Computed values

orthorhombic UBi2 (Pnma, #62); v2-sregTM; D(E) averaged from about 0.4 eV below to about 0.4 eV above EF: 1.088 states/eV per atom; spin polarisation near the Fermi level: 64.56 %; maximum spin magnetic moment on a single atom: 2.348 μB [expt.: UBi2 (phase not stated): ordered moment 2.1 μB (for U, 78 K, neutron diffraction)]
monoclinic Sr2Ge3Se8 (C2/m, #12), at 1 GPa; DFT (LDA); D(E) averaged from about 0.4 eV below to about 0.4 eV above EF: 0.339 states/eV per atom
tetragonal LaY3Ag4O4 (I4mm, #107), -2% biaxial strain in the (100) plane; DFT-PBEsol; D(E) averaged from about 0.4 eV below to about 0.4 eV above EF: 0.210 states/eV per atom; energy difference ΔE with respect to the unstrained lattice: 8.281 meV per atom; average in-plane normal stress (+ tensile, − compressive): -3.592 GPa
rhombohedral Ta7Pt6 (R-3m, #166); DFT-PBEsol; D(E) averaged from about 0.4 eV below to about 0.4 eV above EF: 0.705 states/eV per atom
cubic Ta3NbCo8Ga4 (Pm-3m, #221), no spin; DFT-r2SCAN; D(E) averaged from about 0.4 eV below to about 0.4 eV above EF: 1.032 states/eV per atom
monoclinic ordered Ti0.75Zr0.25Ru (C2/m, #12), on the lattice of Hf3ZrRu4; DFT-PBEsol; D(E) averaged from about 0.4 eV below to about 0.4 eV above EF: 0.391 states/eV per atom
orthorhombic Fe3PtPdNi7 (Pmmm, #47); DFT-PBEsol; D(E) averaged from about 0.4 eV below to about 0.4 eV above EF: 0.959 states/eV per atom; spin polarisation near the Fermi level: -60.76 %; maximum spin magnetic moment on a single atom: 2.932 μB
triclinic Ta2SnSi3C6 (P1, #1), on the lattice of Ge2SnSi3C6; DFT-PBEsol; D(E) averaged from about 0.4 eV below to about 0.4 eV above EF: 0.280 states/eV per atom
trigonal W3VS7Te (P3m1, #156), no spin; TM; D(E) averaged from about 0.4 eV below to about 0.4 eV above EF: 0.255 states/eV per atom
tetragonal FeNi4PdSb (P4/mmm, #123), on the lattice of FePt4PdSb; DFT-PBEsol; D(E) averaged from about 0.4 eV below to about 0.4 eV above EF: 0.869 states/eV per atom; maximum spin magnetic moment on a single atom: 3.176 μB
pyrite-type MnTe2; r2SCAN+rVV10; D(E) averaged from about 0.4 eV below to about 0.4 eV above EF: 0.387 states/eV per atom; maximum spin magnetic moment on a single atom: 4.403 μB; energy per atom referenced to the R-3m structure: 31.46 meV per atom [expt.: ordered moment 4.28 μB (for Mn, 4 K, neutron diffraction)]
Co2Ru4Ni6Cu3 (C2/m), -2.25% uniaxial strain along [010], other dimensions held; N12; D(E) averaged from about 0.4 eV below to about 0.4 eV above EF: 1.227 states/eV per atom; spin polarisation near the Fermi level: -5.21 %; maximum spin magnetic moment on a single atom: 0.494 μB
monoclinic Fe6CoNi5 (P2/m, #10); MS1; D(E) averaged from about 0.4 eV below to about 0.4 eV above EF: 0.692 states/eV per atom; spin polarisation near the Fermi level: -48.91 %; maximum spin magnetic moment on a single atom: 2.765 μB
monoclinic TaSn2Pt2S10 (C2/m, #12); rev-vdW-DF2; D(E) averaged from about 0.4 eV below to about 0.4 eV above EF: 0.297 states/eV per atom
orthorhombic WSi2 (Pnma, #62); DFT-HSE06; D(E) averaged from about 0.4 eV below to about 0.4 eV above EF: 0.070 states/eV per atom
orthorhombic V2TiReS8 (Pmm2, #25), Pmm2 order with 0% unlike pairs; HSE06+D3(BJ); D(E) averaged from about 0.4 eV below to about 0.4 eV above EF: 0.105 states/eV per atom; spin polarisation near the Fermi level: 7.68 %; maximum spin magnetic moment on a single atom: 1.100 μB
monoclinic Sn6SSeTe4 (Cm, #8), on the lattice of Zn6SSeTe4; DFT-r2SCAN; D(E) averaged from about 0.4 eV below to about 0.4 eV above EF: 0.360 states/eV per atom
rhombohedral TiNb3Co7Cu (R3m, #160), -1.5% uniaxial strain along [11-20]; DFT-PBEsol (remark: doubtful: this method may have relaxed the cell to another structure than the given one); D(E) averaged from about 0.4 eV below to about 0.4 eV above EF: 1.387 states/eV per atom; energy difference ΔE with respect to the unstrained lattice: 2.517 meV per atom
TaMo3Se7Te (P3m1); HSE06+D3(BJ); D(E) averaged from about 0.4 eV below to about 0.4 eV above EF: 0.177 states/eV per atom
hexagonal NbS2 (P63/mmc, #194), -3% uniaxial strain along [11-20]; HSE06+D3(BJ); D(E) averaged from about 0.4 eV below to about 0.4 eV above EF: 0.446 states/eV per atom; energy difference ΔE with respect to the unstrained lattice: 10.00 meV per atom; σ (uniaxial, tension positive): -6.336 GPa
monoclinic Cu4AlInS6 (Cm, #8), +2% uniaxial strain along [001]; r2SCAN+SOC; D(E) averaged from about 0.4 eV below to about 0.4 eV above EF: 0.530 states/eV per atom
trigonal Ti3Mn5Co3Zn (P3m1, #156); DFT-PBEsol; D(E) averaged from about 0.4 eV below to about 0.4 eV above EF: 1.168 states/eV per atom; spin polarisation near the Fermi level: -1.11 %; maximum spin magnetic moment on a single atom: 1.052 μB
trigonal GeSi10C5 (P3m1, #156), at 16 GPa; DFT-PBEsol; D(E) averaged from about 0.4 eV below to about 0.4 eV above EF: 0.272 states/eV per atom
triclinic HfTiV2Se2Te6 (P1, #1); r2SCAN+D3(BJ); D(E) averaged from about 0.4 eV below to about 0.4 eV above EF: 0.484 states/eV per atom; spin polarisation near the Fermi level: 53.38 %; maximum spin magnetic moment on a single atom: 1.740 μB
orthorhombic La8Ga6AlTl (Fmm2, #42); TM; D(E) averaged from about 0.4 eV below to about 0.4 eV above EF: 1.111 states/eV per atom
tetragonal Ti4Ru2NiAl9 (P4mm, #99); HISS; D(E) averaged from about 0.4 eV below to about 0.4 eV above EF: 0.449 states/eV per atom
Pt4Cu5Al3 (P3m1), on the lattice of Ag4Cu5Al3; SOGGA; D(E) averaged from about 0.4 eV below to about 0.4 eV above EF: 0.355 states/eV per atom
hexagonal Ba5As3 (P63/mcm, #193), +3% biaxial strain in the (0001) plane; DFT-r2SCAN; D(E) averaged from about 0.4 eV below to about 0.4 eV above EF: 0.417 states/eV per atom; average in-plane normal stress (+ tensile, − compressive): 2.031 GPa
monoclinic Ca2LaYAl4Si4 (C2/m, #12); r2SCAN+SOC; D(E) averaged from about 0.4 eV below to about 0.4 eV above EF: 0.382 states/eV per atom
monoclinic Ti2Te (C2/m, #12); DFT-r2SCAN; D(E) averaged from about 0.4 eV below to about 0.4 eV above EF: 0.908 states/eV per atom
monoclinic RuWMoO8 (Cm, #8), -1.5% biaxial strain in the (100) plane; DFT (LDA); D(E) averaged from about 0.4 eV below to about 0.4 eV above EF: 0.235 states/eV per atom
trigonal PtSSe (P3m1, #156), at 6 GPa; r2SCAN+D3(BJ); D(E) averaged from about 0.4 eV below to about 0.4 eV above EF: 0.232 states/eV per atom